At the PET-OMAD-S (machine-learned potential) level, AlB2 in P6/mmm (+1.5% biaxial strain in the (10-10) plane) shows a strain energy per atom of 5.445 meV per atom and a mean in-plane normal stress in the tension-positive convention of 6.482 GPa.
At the rev-vdW-DF2 level, WVMo₂S₈ in P6̄m2 shows a mean atomic volume of 17.7 Å^3/atom.
According to PBE+D3(BJ), cinnabar-type CdTe in P3121 (+1.5% biaxial strain in the (0001) plane, other dimensions held) has a strain energy per atom of 7.075 meV per atom and a mean in-plane normal stress in the tension-positive convention of 0.014 GPa.
At the DFT-PBE level, BiAsSe4 in Cm shows a formation enthalpy of 0.01 eV/atom.
At the DFT-r2SCAN level, Mg₃ZnO₄ in Pm3̄m (external pressure of 10 GPa) shows a static dielectric constant of 10.4.
According to DFT-PBE, La₂Mn₃Ir₃Ge₄ in P2/m (+1.5% isotropic strain within the (001) plane) has a theoretical band-gap energy of 0.00 eV.
At the DFT-PBEsol level, Ti₃Fe₅ in Im3̄m shows a total magnetic moment per atom of 0.54 μB per atom.
According to DFT-PBEsol, W3MoO12 in P4 (-3% biaxial strain in the (100) plane) has a theoretical band-gap energy of 0.79 eV.
According to PBE+D3(BJ), CuBr-IV in P4/nmm (remark: doubtful) has a lattice constant c of 5.741 Å.
At the revPBE+D3(BJ) level, GaAl₂P₃ in P3m1 (with the lattice vectors of GaAl₂As₃) shows a harmonic average of the effective mass of holes over crystal directions of 0.262 mₑ.
According to DFT-PBEsol, a sheet of FePTe3 has a valence band maximum below the vacuum level of 4.74 eV.
At the DFT (LDA) level, MnFe₂Ni₉ in Cmmm (-0.8% isotropic strain within the (001) plane) shows an electronic density of states near the Fermi level (within about 0.4 eV) of 0.970 states/eV per atom, a near-E_F spin polarization of -22.49 % and a largest atomic spin magnetic moment of 2.976 μ_B.
According to TPSS, Cd₄Zn₃Se₇ in Imm2 has a mean atomic volume of 26.6 Å^3/atom.
According to DFT (LDA), PtS₂ in P3̄m1 has a min. optical phonon freq. at Γ (imag. as negative) of 298.7 cm-1.
According to HSEsol, AlGaO3 in Cm has a theoretical band-gap energy of 4.73 eV. Experimentally, AlGaO3 (alloy, R-3c) has a band gap of 6.45 eV (film, XPS energy-loss onset).
At the AM05 level, δ-NbN shows a bulk modulus K of 334 GPa. Experimentally, NbN (Fm-3m) has a bulk modulus of 292 GPa (single crystal, from measured single-crystal elastic constants).